Computed values

Crystal  Symmetry  System  Functional  Result  experiment
RhIr6Ti  Fm-3m  point defect Co_Rh, 1 in 4  MACE-MPA-0 (machine-learned potential)  substitution energy 0.32 eV  -
In5GaSe3S3  P3m1  -  MACE-MPA-0+D3(BJ) (machine-learned potential)  formation energy -0.55 eV per atom  -
LiAgAl2Se4  I-4  neutral Al vacancy (site 2 of 2), 32-atom cell, from the pure elements  SevenNet-l3i5 (machine-learned potential)  formation energy 3.92 eV  -
fergusonite TaYO4  C2/c  point defect Cr_Y, 1 in 4  DD-r2SCANH  calculated widest gap near the Fermi level 5.123 eV; calculated gap between filled and empty levels 5.123 eV; net spin moment of the cell 3 μB; largest spin moment on one atom 2.900 μB  undoped TaYO4 (C2/c): band gap 5.0 eV (transmittance)